Computed values

Compound & Symmetry & System & Functional & Remark & Theoretical band gap [eV] & expt. \\
\hline
ordered SrHf0.5Zr0.5O3 & Amm2 & - & PBEsol & - & 3.54 & - \\
LaBiAl2O6 & I-42m & - & HSE06@PBE & - & 3.86 & - \\
Pt2CuAl6 & I4/mmm & +1.5% biaxial strain in the (001) plane & revPBE & - & 0.00 & - \\
rhombohedral BaTiO3 & - & +1.2% biaxial strain parallel to (0001) & vdW-DF-cx & - & 2.29 & unstrained BaTiO3 (tetragonal, P4mm): band gap 3.3 eV \\
LiGaSe2 & R3m & - & r²SCAN+D3(BJ) & - & 0.26 & LiGaSe2 (Pna21): band gap 3.13 eV (295 K, optical transmittance) \\
cubic Sr2NiWO6 & Fm-3m & - & LDA & doubtful: the run may have ended in a false, metastable or unconverged electronic or spin state & 0.00 & Sr2NiWO6 (I4/m): band gap 3.17 eV (powder, diffuse reflectance) \\
YAlO3 & I4/mcm & - & HSE06@PBE & - & 5.50 & - \\
SnSSe & - & two-dimensional (2D) nanosheet & PBE & - & 0.91 & - \\
ordered In0.5Al0.5As0.5Sb0.5 & R3m & biaxially strained by -3.6% in the (0001) plane, cell otherwise fixed & r²SCAN+D3(BJ) & - & 0.58 & - \\
ScGaO3 & R3c & at a pressure of 10 GPa & GW (G₀W₀@PBE) & - & 5.89 & - \\
Li2BiNbO6 & R-3 & - & PBE & - & 1.30 & - \\
TiO2-II & Pbcn & -2% strain applied along the [010] axis & HSE06 & - & 4.06 & TiO2 (Pbcn): optical gap 3.18 eV (nanostructure, roughly, taken as an indirect gap, at an unstated temperature, by EELS and diffuse reflectance, on a nanocrystalline powder) \\
Ta4Co7Cu & C2/m & +1% biaxial strain parallel to (100) & PBEsol & - & 0.00 & - \\
ordered Nb1.5Ta1.5Al & Pmm2 & - & PBEsol & - & 0.00 & - \\
Co2NiAl4 & Cm & - & r²SCAN+rVV10 & - & 0.00 & - \\
MgZn2Te3 & P3m1 & - & HSE06@PBE & - & 2.26 & - \\